First-principles data

Within DFT (LDA), the (11-20) face of α-AgGaO2 [R-3m] (9.0 Å film) (remark: doubtful: it includes the strain energy of another functional's geometry) is found to have a surface formation energy of 1.25 J m-2.

Substitutional bismuth on the tantalum site in TaW2MoN4 [P-3m1] (1 in 4) was studied in DFT-PBE, where its DOS within ~0.4 eV of E_F equals 0.440 states/eV per atom.

The (110) face of MgIr2Si [Fm-3m] (6.3 Å film) was studied in DFT-r2SCAN, where its theoretical E_gap equals 0.00 eV.

Br substituting for Te in wurtzite CdTe [P63mc] (1 in 18) was studied in DFT-r2SCAN (remark: doubtful: it includes the strain energy of another functional's geometry), where its energy of substitution equals 0.62 eV.

Within MACE-MPA-0 (machine-learned potential), anatase-type ZrO2 [I41/amd] is found to have an average volume per atom of 15.0 Å³ per atom. Experimentally, ZrO2 (P21/c) has a volume of 11.70 Å³/atom (diffraction).

A nanosheet of SnO [Pmn21] (2 layers) was studied in PBE+D3(BJ), where its CBM depth below vacuum equals 3.14 eV. In the lab, SnO (P4/nmm) shows an electron affinity of 3.8 eV (printed film about 4 nm thick, UPS).

In2NbVO6 [R-3] was studied in DFT-PBEsol, where its calculated density equals 6.737 g/cm3, its mean nearest-neighbor separation equals 2.043 Å, its a-axis length equals 5.573 Å, its cell parameter along the c axis equals 12.91 Å, its mean nearest-neighbour (NN) distance of vanadium for a coordination number of 6 equals 1.974 Å and its mean nearest-neighbour (NN) distance of niobium for a coordination number of 6 equals 2.018 Å.

Within DFT-PBEsol, ferroelectric LiTaO3 [R3c] is found to have a theoretical E_gap of 3.69 eV. Measurements on it find a band gap of 4.7 eV.

Within optB88-vdW, a nanosheet of Pt3Se4S2 [R3] (2 layers) (remark: doubtful) is found to have a CBM depth below vacuum of 4.51 eV.

GeSc2SeS3 [Imm2] was studied in PET-OMAD-S (machine-learned potential), where its E_form equals -1.35 eV/atom.

The (11-20) surface of InGaAl2N4 [P3m1] (8.1 Å film) was studied in HSE06@PBE, where its theoretical smallest direct gap equals 2.350 eV.

Within PET-MAD-S 1.6 (machine-learned potential), ordered GaAs0.25P0.75 [P-43m] is found to have an E_form of -0.49 eV/atom.

Within DFT-PBE, substitutional cadmium on the indium site in ordered Al0.75In0.25N [P-43m] (1 in 4) is found to have an a-axis length of 4.562 Å, an avg. dopant–NN distance (4 neighbors) of 2.192 Å and a per-atom volume change ΔV/V_0 of 0.299 %.

The (110) surface of TiVN2 [P4/mmm] (10.3 Å film) was studied in DFT (LDA), where its electron work function equals 3.80 eV.

Within DFT-PBE, ScInGa2Al4O12 [P1] (remark: doubtful: it includes the strain energy of another functional's geometry) is found to have an E_form of -2.61 eV/atom.

Within GLLB-SC, rock-salt SrSe [Fm-3m] is found to have a theoretical smallest direct gap of 4.837 eV. Experimentally, it has a smallest direct gap of 4.47 eV (NaCl type, single crystal, 2 K, direct gap at X point).

Substitutional hafnium on the zirconium site in ZrSi2 [C2/c] (1 in 10) was studied in DFT-PBE, where its energy of substitution equals 0.31 eV.

Within r²SCAN+SOC, the (11-20) face of ZrWC2 [P-6m2] (9.3 Å film) is found to have a DOS within ~0.2 eV of E_F of 0.454 states/eV per atom.

The (11-20) surface of WC-type MoN [P-6m2] (8.6 Å film) was studied in DFT-r2SCAN, where its DOS within ~0.2 eV of E_F equals 0.564 states/eV per atom.

Within DFT-PBE, Cu2NiSn [Cmcm] is found to have an a-axis length of 5.376 Å, a cell parameter along the b axis of 9.623 Å, a cell parameter along the c axis of 4.327 Å, a calculated density of 9.036 g/cm3, a mean nearest-neighbor separation of 2.588 Å and a shortest interatomic distance of 2.531 Å.

Within optB86b-vdW, a nanosheet of SnPtS4 [P2/m] (1 layer) (remark: doubtful: it includes the strain energy of another functional's geometry) is found to have an E_form of -0.47 eV/atom.

Within DFT-PBEsol, Mn2P [P-62m] is found to have an average volume per atom of 11.1 Å³ per atom. In experiments on it, the volume is 12.26 Å³/atom (diffraction).

Within DFT-PBEsol, neutral antisite copper on the aluminum sublattice (next to 6 Al, 3 Cu and 2 Pt) in PtCuAl3 [P3m1] (30-atom cell) is found to have a mean outward displacement of first-shell atoms from the defect site of -0.031 Å and a displacement d_max of the most displaced host atom of 0.123 Å.

HfW2TiO8 [Cmmm] was studied in DFT-PBEsol, where its lowest zone-center optical phonon frequency (negative if imaginary) equals -200.0 cm^-1.